DFT results

Stillinger-Weber (force field) gives Hg$_{3}$ZnTe$_{4}$ (space group P$\bar{4}$m2, tetragonal) (remark: without LO-TO splitting) a highest zone-center phonon of 257 cm⁻¹.
MACE-MPA-0 (machine-learned potential) predicts that Nb$_{3}$ZrO$_{8}$ (space group I$\bar{4}$2m, tetragonal) has a volume of 11 Å³ per atom.
Measurements on MgF2 (P42/mnm) find an electronic permittivity of 1.91 (rutile). GGA-PBE gives rutile MgF2 (space group P42/mnm) a lowest optical phonon at the zone centre (negative if imaginary) of 90.75 cm⁻¹ and a mean electronic relative permittivity of 1.971.
r2SCAN+rVV10 gives CaSn$_{2}$ZnO$_{4}$ (space group P4mm, tetragonal) a density of 5.722 g/cm³, a mean distance to the nearest neighbour of 2.130 Å, a lattice constant a of 3.922 Å, a lattice constant c of 7.675 Å and a mean distance from the Ca site to its 4 nearest neighbours of 2.250 Å.
PBE+D3(BJ) gives Hf$_{2}$TiSe$_{6}$ (space group P$\bar{3}$m1, trigonal) a shear modulus (Hill average) of 27.69 GPa, a Young's modulus (Hill average) of 66.55 GPa, an elastic constant C11 of 114.1 GPa, an elastic constant C12 of 21.97 GPa, an elastic constant C13 of 10.80 GPa and an elastic constant C33 of 49.38 GPa.
GGA-PBE predicts that WRu3O8 (space group Cmmm) has a formation energy of -1.3 eV per atom.
In the lab, unstrained Cs2SnCl6 (Fm-3m) shows an optical gap of 4.89 eV (powder, diffuse reflectance). rSCAN gives vacancy-ordered double perovskite Cs2SnCl6 (space group Fm-3m) (-1% biaxial strain in the (001) plane) a calculated band gap of 3.1 eV.
PBE+rVV10L predicts that Cu6TaNbTe8 (space group P-42m) (remark: doubtful: it includes the strain energy of another functional's geometry) has a formation energy of -0.2 eV per atom.